- Mn2IrCu [Pmmm], +1.2% uniaxial strain along [100]: DFT (PBE) longest Mn bond length in the first coordination shell 2.757 Å, mean transverse strain ε_trans -0.262 %
- HfZr2VO8 [C222]: DFT (PBEsol) ΔE_f -3.22 eV atom⁻¹
- PbSc2ZrO6 [#155]: r2SCAN meta-GGA cell volume per atom 12.9 Å^3/atom
- CaZn2Sb2 [#164], +1.5% isotropic strain within the (0001) plane: DFT-LDA computed band gap E_g 0.00 eV; vs experimental value: unstrained CaZn2Sb2 (P-3m1): band gap = 0.26 eV (polycrystal, thermal gap from the Seebeck maximum)
- ordered SrHf0.5Ti0.5O3 [#225], +0.8% isotropic strain within the (111) plane: DFT (PBE) E(ε) − E(0) 1.494 meV atom⁻¹, mean in-plane stress (negative in compression) 2.470 GPa
- MnP-type NiSi: DFT-LDA near-Fermi-level density of states (DOS, window half-width ≈ 0.2 eV) 0.251 states/eV per atom
- ordered NiPtGe0.5Si1.5 [#6]: r2SCAN meta-GGA near-Fermi-level density of states (DOS, window half-width ≈ 0.4 eV) 0.265 states/eV per atom
- MoSSe [#186], +2.4% isotropic strain within the (0001) plane: PBE+D3(BJ) softest optical mode frequency at q = 0 (negative if unstable) 31.40 cm⁻¹
- Ti2PtPdSi4 [#6], -2.4% isotropic strain within the (100) plane: WC computed band gap E_g 0.00 eV
- ordered Hf0.5Zr0.25Ti0.25O2 [#8], -1.5% uniaxial strain parallel to [001]: PET-OMat-S (machine-learned potential) E(ε) − E(0) 2.279 meV atom⁻¹, uniaxial normal stress (compression negative) -3.618 GPa
- In2AlAs2Bi [#156], pressurized to 3 GPa: r2SCAN meta-GGA cell volume per atom 28.1 Å^3/atom
- CoPdNi2Si2Ge2 [#6]: PET-OMat-S (machine-learned potential) ΔE_f -0.37 eV atom⁻¹
- CuBiTe2 [#160], pressurized to 3 GPa: DFT (PBE) near-Fermi-level density of states (DOS, window half-width ≈ 0.2 eV) 0.361 states/eV per atom, mean Fermi velocity ⟨v_F⟩ 4.287 10⁵ m/s
- Na2HgSiO4 [#20]: HSE06@PBE computed band gap E_g 3.13 eV
- ordered Sn0.4Ge0.2Si0.4 [#160], -2% isotropic strain within the (0001) plane: PET-MAD-S 1.6 (machine-learned potential) cell volume per atom 25.7 Å^3/atom
- Si [#206]: WC cell volume per atom 18.0 Å^3/atom; vs experimental value: volume = 18.26 Å³/atom (diffraction)